First-principles data

[PBEsol] La2SbTe (space group R3m, no. 160): B0 = 57 GPa
[PET-OMAD-S (machine-learned potential)] RuAl (space group P4/mmm): B0 = 205 GPa; vs experiment: RuAl (Pm-3m): bulk modulus = 208 GPa (polycrystal, experimental column of Table 8)